[GGA-PBEsol] ZrTiSi4 (Amm2), at 4 GPa: density of states N(E) averaged over approximately E_F ± 0.2 eV = 0.226 states/eV per atom
[SevenNet-l3i5 (machine-learned potential)] MnFeGe4 (I422), -2% biaxial strain in the (100) plane: E(ε) − E(0) = 6.428 meV atom⁻¹, ⟨σ_∥⟩ (tension positive) = -3.659 GPa
[r²SCAN] cubic BaFCl (F-43m): calculated energy band gap = 6.7 eV
[r²SCAN] elpasolite Cs2LiYCl6 (Fm-3m): volume per atom = 29 Å^3/atom; vs measured: volume = 28.82 Å³/atom (diffraction)
[GGA-PBE] monoclinic NaYC2O6 (C2), [100] axis strained uniaxially by -0.8% (remark: doubtful): reciprocal of the direction-averaged inverse hole effective mass = 3.760 m₀
[GGA-PBEsol] CrFeB8 (P2/m) (remark: doubtful): density of states N(E) averaged over approximately E_F ± 0.2 eV = 0.192 states/eV per atom
[GGA-PBEsol] rhombohedral GaNiO3 (R-3) (remark: not the ground state): crystallographic density D_x = 6.267 g/cm3, average nearest-neighbor distance = 1.924 Å, cell length a = 4.947 Å, lattice constant c = 13.23 Å, mean bond length between the Ni site and its 6 nearest neighbours = 1.945 Å
[GGA-PBEsol] trigonal MoReS3Se (P3m1): density of states N(E) averaged over approximately E_F ± 0.2 eV = 0.605 states/eV per atom, highest spin moment of any atom = 0.000 μ_B
[PET-OMat-S (machine-learned potential)] 3C-SiC, (110) in-plane biaxial strain of +3%, no out-of-plane cell relaxation: E(ε) − E(0) = 30.54 meV atom⁻¹, ⟨σ_∥⟩ (tension positive) = 14.55 GPa
[PET-OMat-S (machine-learned potential)] monoclinic ZrTi2PdSi4 (Pm): frequency of the lowest Γ-point optical mode (negative values denote imaginary frequencies) = 88.99 1/cm
[GGA-PBEsol] tetragonal LaYCuS4 (I4mm): volume per atom = 20 Å^3/atom
[GGA-PBE] orthorhombic Fe3Co2Ni (Cmmm): volume per atom = 11 Å^3/atom